Computed values

optB88-vdW predicts that GaInScN3 (Imm2, No. 44) ((001) in-plane biaxial strain of -1.2%) has an atomic volume of 14 Å^3/atom. PET-OMat-S (machine-learned potential) gives θ-Ni2Si (under an applied pressure of 5 GPa) an atomic volume of 11 Å^3/atom. In experiments on Ni2Si (P63/mmc) at ambient pressure, the volume is 10.22 Å³/atom (diffraction).